## rhombohedral BFO (#161)
HSE06+D3 results
calculated min. direct gap: 3.48 eV

## alpha-beryllium chloride (#72)
r²SCAN0 results
a-axis lattice constant: 5.414 Å
b-axis lattice constant: 10.083 Å
c-axis lattice parameter: 5.215 Å
observed: a = 5.285, b = 9.807, c = 5.227 Å (diffraction, on the paper's own axes)

## BiSeI (Pnma)
HSE06 results
remark: it relaxed far from the starting structure
volume: 36.5 Å^3/atom
observed: volume = 32.34 Å³/atom (293 K, diffraction)

## YCo₃B₂ (#191)
B3LYP results
remark: in its own antiferromagnetic order
magnetization M: 0.00 Bohr magnetons per atom